Task: estimate the PBE result for matlockite-type BaClF [P4/nmm].
Answer: orientation-averaged shear modulus G 18.0 GPa, orientation-averaged Young's modulus 47.1 GPa, aggregate Poisson's ratio 0.308, single-crystal elastic constant C11 67.8 GPa, single-crystal elastic constant C12 22.6 GPa and single-crystal elastic constant C13 32.2 GPa
When it is measured, the C11 is 71.9 GPa (sound velocities), the C12 is 28.2 GPa (sound velocities) and the C13 is 31.9 GPa (sound velocities).

Task: estimate the revPBE+D3 result for alpha-aluminium oxide hydroxide.
Answer: orientation-averaged shear modulus G 119 GPa, orientation-averaged Young's modulus 283 GPa, aggregate Poisson's ratio 0.192, single-crystal elastic constant C11 333 GPa, single-crystal elastic constant C12 86.2 GPa and single-crystal elastic constant C13 76.6 GPa
As measured, AlO(OH) (Pnma) has a shear modulus of 117.2 GPa (by Brillouin spectroscopy, on a single crystal).

Q: What does r2SCAN+rVV10 give for calcium gadolinium oxoborate [Cm, monoclinic]?
A: The orientation-averaged shear modulus G is 43.4 GPa, the orientation-averaged Young's modulus is 115 GPa, the aggregate Poisson's ratio is 0.328, the single-crystal elastic constant C11 is 178 GPa, the single-crystal elastic constant C12 is 72.7 GPa and the single-crystal elastic constant C13 is 89.3 GPa.

Q: What does HSE06+D3 give for PbAlO(BO3) [Pnma, orthorhombic]?
A: The orientation-averaged shear modulus G is 57.1 GPa, the orientation-averaged Young's modulus is 143 GPa, the aggregate Poisson's ratio is 0.251, the single-crystal elastic constant C11 is 97.4 GPa, the single-crystal elastic constant C12 is 41.5 GPa and the single-crystal elastic constant C13 is 94.0 GPa.

Task: estimate the r2SCAN+D4 result for hexagonal indium mononitride.
Answer: orientation-averaged shear modulus G 56.6 GPa, orientation-averaged Young's modulus 150 GPa, aggregate Poisson's ratio 0.325, single-crystal elastic constant C11 226 GPa, single-crystal elastic constant C12 113 GPa and single-crystal elastic constant C13 94.2 GPa
In experiments on InN (P63mc), the C12 is 104 GPa (298 K). In experiments on InN (P63mc), the C11 is 225 GPa (film, grazing-incidence inelastic x-ray scattering) and the C13 is 108 GPa (film, grazing-incidence inelastic x-ray scattering).

Task: estimate the vdW-DF2 result for post-perovskite calcium iridate.
Answer: orientation-averaged shear modulus G 66.9 GPa, orientation-averaged Young's modulus 174 GPa, aggregate Poisson's ratio 0.302, single-crystal elastic constant C11 332 GPa, single-crystal elastic constant C12 82.1 GPa and single-crystal elastic constant C13 60.1 GPa

Task: estimate the LDA result for KAl3(SO4)2(OH)6 [R-3m, rhombohedral].
Answer: orientation-averaged shear modulus G 61.1 GPa, orientation-averaged Young's modulus 146 GPa, aggregate Poisson's ratio 0.196, single-crystal elastic constant C11 213 GPa, single-crystal elastic constant C12 57.9 GPa and single-crystal elastic constant C13 37.8 GPa

Task: estimate the r2SCAN result for half-Heusler HfNiSn [F-43m].
Answer: orientation-averaged shear modulus G 87.0 GPa, orientation-averaged Young's modulus 216 GPa, single-crystal elastic constant C11 268 GPa, single-crystal elastic constant C12 76.0 GPa, single-crystal elastic constant C13 76.0 GPa and single-crystal elastic constant C33 268 GPa
Measurements on it find a shear modulus of 65.9 GPa (half-Heusler, isotropic polycrystal, printed as c44, RUS) and a Young's modulus of 161.1 GPa (half-Heusler, polycrystal, RUS).

Task: estimate the r2SCAN0 result for colquiriite lithium calcium aluminium fluoride.
Answer: orientation-averaged shear modulus G 40.6 GPa, orientation-averaged Young's modulus 104 GPa, aggregate Poisson's ratio 0.276, single-crystal elastic constant C11 129 GPa, single-crystal elastic constant C12 47.4 GPa and single-crystal elastic constant C13 56.4 GPa
Experimentally, it has a Young's modulus of 96 GPa (trigonal, 300 K).

Q: What does optB88-vdW give for half-Heusler titanium nickel stannide [F-43m, cubic]?
A: The orientation-averaged shear modulus G is 67.1 GPa, the orientation-averaged Young's modulus is 171 GPa, the aggregate Poisson's ratio is 0.274, the single-crystal elastic constant C11 is 220 GPa, the single-crystal elastic constant C12 is 79.2 GPa and the single-crystal elastic constant C13 is 79.2 GPa.
Measurements on TiNiSn (F-43m) find a shear modulus of 67.5 GPa (half-Heusler, isotropic polycrystal, printed as c44, RUS), a Young's modulus of 171.6 GPa (half-Heusler, polycrystal, hot-pressed, RUS) and a Poisson's ratio of 0.271 (half-Heusler, polycrystal, RUS).

Q: What does r2SCANh give for B2 cobalt monoaluminide [Pm-3m, cubic]?
A: The orientation-averaged shear modulus G is 138 GPa, the orientation-averaged Young's modulus is 312 GPa, the aggregate Poisson's ratio is 0.128, the single-crystal elastic constant C11 is 292 GPa, the single-crystal elastic constant C12 is 63.7 GPa and the single-crystal elastic constant C13 is 63.7 GPa.
As measured, it has a Young's modulus of 300 GPa.

Q: What does B3LYP give for Ni31Si12 [P321, trigonal]?
A: The orientation-averaged shear modulus G is 46.8 GPa, the orientation-averaged Young's modulus is 129 GPa, the aggregate Poisson's ratio is 0.382, the single-crystal elastic constant C11 is 252 GPa, the single-crystal elastic constant C12 is 159 GPa and the single-crystal elastic constant C13 is 150 GPa.
Experiment gives Ni31Si12 (P321) a Young's modulus of 177 GPa (average for polycrystalline thin film).

Q: What does PBE0 give for MgAl2O4 spinel [Fd-3m]?
A: The orientation-averaged shear modulus G is 107 GPa, the orientation-averaged Young's modulus is 272 GPa, the aggregate Poisson's ratio is 0.275, the single-crystal elastic constant C11 is 284 GPa, the single-crystal elastic constant C12 is 161 GPa and the single-crystal elastic constant C13 is 161 GPa.
In experiments on MgAl2O4 (Fd-3m), the shear modulus is 108.3 GPa (spinel, 298 K), the Young's modulus is 240 GPa (spinel, ceramic, sintered, 3-10% porosity), the Poisson's ratio is 0.26 (spinel, polycrystal, 293 K), the C11 is 279 GPa (cubic, single crystal) and the C12 is 155.4 GPa (spinel, single crystal, 298 K, adiabatic, synthetic crystal, ultrasonic pulse-echo-overlap).

Q: What does optB86b-vdW give for chalcopyrite CGSe [I-42d, tetragonal]?
A: The orientation-averaged shear modulus G is 27.8 GPa, the orientation-averaged Young's modulus is 73.0 GPa, the aggregate Poisson's ratio is 0.312, the single-crystal elastic constant C11 is 88.0 GPa, the single-crystal elastic constant C12 is 53.6 GPa and the single-crystal elastic constant C13 is 53.4 GPa.

Q: What does HSEsol give for diamond-cubic Ge [Fd-3m]?
A: The orientation-averaged shear modulus G is 57.9 GPa, the orientation-averaged Young's modulus is 139 GPa, the aggregate Poisson's ratio is 0.203, the single-crystal elastic constant C11 is 135 GPa, the single-crystal elastic constant C12 is 49.7 GPa and the single-crystal elastic constant C13 is 49.7 GPa.
Experiment gives it a shear modulus of 55.7 GPa (isotropic average), a Young's modulus of 132 GPa, a Poisson's ratio of 0.207 (isotropic average of measured elastic constants), a C11 of 129.2 GPa (diamond, single crystal) and a C12 of 48 GPa (cubic, single crystal, 298 K).

Q: What does B3LYP give for Nb2CAs MAX phase?
A: The orientation-averaged shear modulus G is 133 GPa, the orientation-averaged Young's modulus is 328 GPa, the aggregate Poisson's ratio is 0.235, the single-crystal elastic constant C11 is 352 GPa, the single-crystal elastic constant C12 is 112 GPa and the single-crystal elastic constant C13 is 139 GPa.

Q: What does vdW-DF3-opt2 give for Be2C [Fm-3m]?
A: The orientation-averaged shear modulus G is 236 GPa, the orientation-averaged Young's modulus is 511 GPa, the aggregate Poisson's ratio is 0.0849, the single-crystal elastic constant C11 is 579 GPa, the single-crystal elastic constant C12 is 18.2 GPa and the single-crystal elastic constant C13 is 18.2 GPa.
In the lab, it shows a Young's modulus of 313.81 GPa (293 K) and a Poisson's ratio of 0.1 (ceramic, 298 K, hot pressed, 92% dense, 90-96% pure).

Q: What does HSEsol give for wurtzite beryllium monoxide [P63mc, hexagonal]?
A: The orientation-averaged shear modulus G is 168 GPa, the orientation-averaged Young's modulus is 406 GPa, the aggregate Poisson's ratio is 0.211, the single-crystal elastic constant C11 is 472 GPa, the single-crystal elastic constant C12 is 134 GPa and the single-crystal elastic constant C13 is 96.1 GPa.
Experimentally, it has a shear modulus of 161.8 GPa (polycrystal, 298 K), a Young's modulus of 380 GPa (ceramic, 298 K), a Poisson's ratio of 0.201 (isotropic average of measured elastic constants), a C11 of 470 GPa (bromellite), a C12 of 126.5 GPa (wurtzite, single crystal, 298 K, adiabatic) and a C13 of 88.5 GPa (hexagonal).

Task: estimate the rVV10 result for H-phase Ti2AlC.
Answer: orientation-averaged shear modulus G 113 GPa, orientation-averaged Young's modulus 267 GPa, aggregate Poisson's ratio 0.177, single-crystal elastic constant C11 298 GPa, single-crystal elastic constant C12 61.6 GPa and single-crystal elastic constant C13 62.0 GPa
In the lab, Ti2AlC (P63/mmc) shows a shear modulus of 118 GPa (polycrystal, ultrasonic speeds of sound), a Young's modulus of 277.6 GPa (300 K, resonant ultrasound spectroscopy) and a Poisson's ratio of 0.19.

Task: estimate the r2SCAN+D4 result for Yb2Ti2O7 [Fd-3m].
Answer: orientation-averaged shear modulus G 112 GPa, orientation-averaged Young's modulus 285 GPa, aggregate Poisson's ratio 0.269, single-crystal elastic constant C11 371 GPa, single-crystal elastic constant C12 124 GPa and single-crystal elastic constant C13 124 GPa

Task: estimate the BLYP result for nickel [Fm-3m, cubic].
Answer: orientation-averaged shear modulus G 75.1 GPa, orientation-averaged Young's modulus 196 GPa, aggregate Poisson's ratio 0.307, single-crystal elastic constant C11 237 GPa, single-crystal elastic constant C12 136 GPa and single-crystal elastic constant C13 136 GPa
Experiment gives Ni (Fm-3m) a shear modulus of 80 GPa, a Young's modulus of 210 GPa (approximate), a Poisson's ratio of 0.3 (fcc, 298 K), a C11 of 246.5 GPa (single crystal, 293 K, adiabatic) and a C12 of 154.9 GPa (single crystal, 300 K).

Task: estimate the vdW-DF3-opt2 result for B3 beryllium telluride.
Answer: orientation-averaged shear modulus G 40.6 GPa, orientation-averaged Young's modulus 99.0 GPa, aggregate Poisson's ratio 0.219, single-crystal elastic constant C11 98.1 GPa, single-crystal elastic constant C12 39.1 GPa and single-crystal elastic constant C13 39.1 GPa
Measurements on BeTe (F-43m) find a C11 of 89 GPa (film, Raman frequencies of folded acoustic phonons).

Q: What does LAK give for rock salt europium monotelluride [Fm-3m, cubic]?
A: The orientation-averaged shear modulus G is 24.0 GPa, the orientation-averaged Young's modulus is 58.4 GPa, the aggregate Poisson's ratio is 0.219, the single-crystal elastic constant C11 is 86.8 GPa, the single-crystal elastic constant C12 is 8.6 GPa and the single-crystal elastic constant C13 is 8.6 GPa.
Measurements on it find a C11 of 93.6 GPa (single crystal, 77.6 K, ultrasonic velocities) and a C12 of 6.7 GPa (77.6 K).

Task: estimate the BEEF-vdW result for NaI [Fm-3m].
Answer: orientation-averaged shear modulus G 9.57 GPa, orientation-averaged Young's modulus 23.9 GPa, aggregate Poisson's ratio 0.250, single-crystal elastic constant C11 32.4 GPa, single-crystal elastic constant C12 7.7 GPa and single-crystal elastic constant C13 7.7 GPa
Experiment gives it a shear modulus of 8.59 GPa, a Young's modulus of 22 GPa, a Poisson's ratio of 0.28 (single crystal, 300 K, isotropic average of handbook single-crystal elastic constants), a C11 of 30.35 GPa (single crystal) and a C12 of 9.12 GPa (single crystal, 300 K).

Q: What does vdW-DF2 give for ceria (ceric oxide) [Fm-3m, cubic]?
A: The orientation-averaged shear modulus G is 63.3 GPa, the orientation-averaged Young's modulus is 167 GPa, the aggregate Poisson's ratio is 0.319, the single-crystal elastic constant C11 is 295 GPa, the single-crystal elastic constant C12 is 83.5 GPa and the single-crystal elastic constant C13 is 83.5 GPa.
As measured, it has a shear modulus of 82.7 GPa (cubic fluorite, ceramic, ultrasonic shear sound speed and XRD density), a Young's modulus of 249 GPa (fluorite, polycrystal, 298 K), a Poisson's ratio of 0.3 (fluorite), a C11 of 403 GPa (fluorite, single crystal, 298 K) and a C12 of 105 GPa (fluorite, single crystal, 298 K).

Task: estimate the LDA result for molybdenum boron carbide [Cmcm, orthorhombic].
Answer: orientation-averaged shear modulus G 206 GPa, orientation-averaged Young's modulus 517 GPa, aggregate Poisson's ratio 0.256, single-crystal elastic constant C11 580 GPa, single-crystal elastic constant C12 228 GPa and single-crystal elastic constant C13 246 GPa
Experimentally, it has a Young's modulus of 460 GPa (orthorhombic).

Q: What does rev-vdW-DF2 give for grossular (Ca3Al2Si3O12)?
A: The orientation-averaged shear modulus G is 102 GPa, the orientation-averaged Young's modulus is 253 GPa, the aggregate Poisson's ratio is 0.239, the single-crystal elastic constant C11 is 306 GPa, the single-crystal elastic constant C12 is 88.4 GPa and the single-crystal elastic constant C13 is 88.4 GPa.
In the lab, it shows a shear modulus of 107 GPa (cubic garnet, single crystal, resonant ultrasound spectroscopy), a Poisson's ratio of 0.24 (grossular, isotropic mean value for mineral), a C11 of 321.7 GPa (grossular, garnet, single crystal, 298 K, 99 mol% grossular) and a C12 of 91 GPa (295 K, Brillouin scattering).

Q: What does rVV10 give for sinoite (disilicon dinitride oxide)?
A: The orientation-averaged shear modulus G is 93.0 GPa, the orientation-averaged Young's modulus is 221 GPa, the aggregate Poisson's ratio is 0.191, the single-crystal elastic constant C11 is 282 GPa, the single-crystal elastic constant C12 is 64.9 GPa and the single-crystal elastic constant C13 is 43.3 GPa.
Experiment gives it a shear modulus of 92 GPa (ceramic, hot-pressed), a Young's modulus of 222 GPa (ceramic, hot pressed with 5 wt% MgO, 99% dense) and a Poisson's ratio of 0.2 (polycrystal, 100% dense, ultrasonic pulse-echo overlap and resonance).

Q: What does r2SCAN give for C49 zirconium disilicide?
A: The orientation-averaged shear modulus G is 101 GPa, the orientation-averaged Young's modulus is 240 GPa, the aggregate Poisson's ratio is 0.193, the single-crystal elastic constant C11 is 249 GPa, the single-crystal elastic constant C12 is 77.3 GPa and the single-crystal elastic constant C13 is 87.1 GPa.
Measurements on it find a Young's modulus of 259.97 GPa and a Poisson's ratio of 0.22.

Task: estimate the r2SCAN+D4 result for cubic scandium sesquioxide [Ia-3, cubic].
Answer: orientation-averaged shear modulus G 87.7 GPa, orientation-averaged Young's modulus 227 GPa, aggregate Poisson's ratio 0.295, single-crystal elastic constant C11 291 GPa, single-crystal elastic constant C12 132 GPa and single-crystal elastic constant C13 132 GPa
Experiment gives it a shear modulus of 90.5 GPa (on a polycrystal), a Young's modulus of 229 GPa (powder, sonic resonance) and a Poisson's ratio of 0.288 (polycrystal, 99.8% dense, ultrasonic pulse-echo).

Task: estimate the RPBE result for rock salt silver monobromide [Fm-3m, cubic].
Answer: orientation-averaged shear modulus G 5.77 GPa, orientation-averaged Young's modulus 16.2 GPa, aggregate Poisson's ratio 0.402, single-crystal elastic constant C11 32.7 GPa, single-crystal elastic constant C12 25.1 GPa and single-crystal elastic constant C13 25.1 GPa
When it is measured, the shear modulus is 8.8 GPa, the Young's modulus is 24.7 GPa, the Poisson's ratio is 0.399, the C11 is 56.3 GPa (rock-salt, single crystal, 300 K) and the C12 is 32.7 GPa (NaCl type, single crystal, 300 K).

Task: estimate the r2SCAN0 result for RTP [Pna21, orthorhombic].
Answer: orientation-averaged shear modulus G 59.6 GPa, orientation-averaged Young's modulus 148 GPa, aggregate Poisson's ratio 0.244, single-crystal elastic constant C11 180 GPa, single-crystal elastic constant C12 48.6 GPa and single-crystal elastic constant C13 52.9 GPa